DFT results

- PdAgAu (Imm2, no. 44): r2SCAN incompressibility 146 GPa
- MgCrO4 (P3_121, no. 152): r2SCAN incompressibility 7 GPa
- SrPdBN (P4/nmm, no. 129): r2SCAN incompressibility 110 GPa
- RbReO4 (Pnma, no. 62): r2SCAN+rVV10 incompressibility 24 GPa; vs measured: RbReO4 (I41/a): bulk modulus 19.5 GPa (synchrotron powder XRD in a diamond-anvil cell)